{"compound": "Y2TeS", "space_group": "R-3m, #166", "method": "hybrid DFT (HSE06)", "theoretical band gap [eV]": 0.00}
{"compound": "niobium monoarsenide", "space_group": "I4_1md, #109", "method": "DFT (LDA)", "theoretical band gap [eV]": 0.00, "expt.": "band gap = 0 eV (a metal, no gap)"}
{"compound": "Ba2AgCu", "space_group": "R3m, #160", "method": "HISS", "theoretical band gap [eV]": 0.00}
{"compound": "Hg4MgS4Se", "space_group": "R3m, #160", "method": "HISS", "theoretical band gap [eV]": 1.17}